First-principles data

## trigonal Hg6S4SeTe (P3m1)
PBE0 results
theoretical Eg (direct): 0.773 eV

## tetragonal Ge2SiN4 (I-42d), uniaxial [001] strain of -2%
DFT-HSE06 results
theoretical Eg (direct): 4.439 eV
median of the energy distribution of optical transitions: 10.79 eV
strain energy: 2.950 meV atom⁻¹
σ_uniaxial (tensile > 0): -4.335 GPa

## monoclinic CuIrS4 (P2/m)
PBE0 results
theoretical Eg (direct): 1.792 eV

## triclinic C10F22 (P-1)
rVV10 results
remark: doubtful
theoretical Eg (direct): 5.606 eV

## zircon-type hafnium silicate, uniaxial [001] strain of +0.5%
DFT-HSE06 results
theoretical Eg (direct): 7.648 eV
strain energy: 0.309 meV atom⁻¹
σ_uniaxial (tensile > 0): 2.057 GPa

## trigonal AlGaScN3 (P3m1), [0001], [11-20] shear strain component = +3.6%
DFT-HSE06 results
theoretical Eg (direct): 3.136 eV

## monoclinic C6N6O3 (P21/c), under 2 GPa
DFT (LDA) results
theoretical Eg (direct): 3.583 eV

## monoclinic SnThSe3 (P21/m)
DFT-HSE06 results
theoretical Eg (direct): 1.372 eV

## monoclinic Pb3MgTeSe3 (Pm)
DFT-PBEsol results
theoretical Eg (direct): 0.252 eV

## cubic Hg3Sc2Sb4 (P-43m), uniaxial [110] strain of +1.2%
revTPSS results
theoretical Eg (direct): 0.578 eV

## SO2 (Aea2), at 2 GPa
r2SCAN+D3(BJ) results
theoretical Eg (direct): 3.459 eV

## trigonal Cd2PbSeTe2 (P3m1), under 0.5 GPa
DFT-HSE06 results
theoretical Eg (direct): 1.130 eV
hole eff. mass (directional harmonic avg.): 0.359 mₑ

## monoclinic W2BiNaSe8 (C2/m)
DFT-HSE06 results
theoretical Eg (direct): 0.526 eV

## orthorhombic BiLi9Sb2 (Immm), (001) plane strained biaxially by -1.5%
DD-r2SCANH results
theoretical Eg (direct): 1.553 eV

## trigonal ZnCdSe2 (P3m1), (0001) plane strained biaxially by -1.2%
DFT-HSE06 results
theoretical Eg (direct): 1.454 eV
experimental value: unstrained ZnCdSe2 (alloy, F-43m): band gap = 2.1 eV (experimental value quoted from Adachi's 2009 compilation)

## monoclinic MoSr3O6 (C2/m), uniaxial [010] strain of -1.5%
evGW0@r2SCAN results
theoretical Eg (direct): 4.479 eV

## triclinic C10H10O4Se2 (P-1), in the C10H10O4S2 lattice
TPSSh results
theoretical Eg (direct): 3.743 eV

## C6H4N2O (P21/c)
r2SCAN+D3(BJ) results
theoretical Eg (direct): 2.729 eV

## trigonal InLaGeN2O2 (P3m1)
DD-RSH-CAM results
theoretical Eg (direct): 2.420 eV

## monoclinic CBr4 (C2/c), at 6 GPa
DD-RSH-CAM results
theoretical Eg (direct): 4.184 eV

## orthorhombic GaHg2RbTe4 (I222)
DSH results
theoretical Eg (direct): 2.078 eV

## tetragonal Cs3AlF6 (cesium hexafluoroaluminate) (I4/m)
DFT-PBEsol results
theoretical Eg (direct): 6.541 eV

## C9H8BrNO (P-1), at 8 GPa
HSE06+D3(BJ) results
theoretical Eg (direct): 3.774 eV

## monoclinic C4H4S2 (P21)
HSE06+D3 results
theoretical Eg (direct): 2.918 eV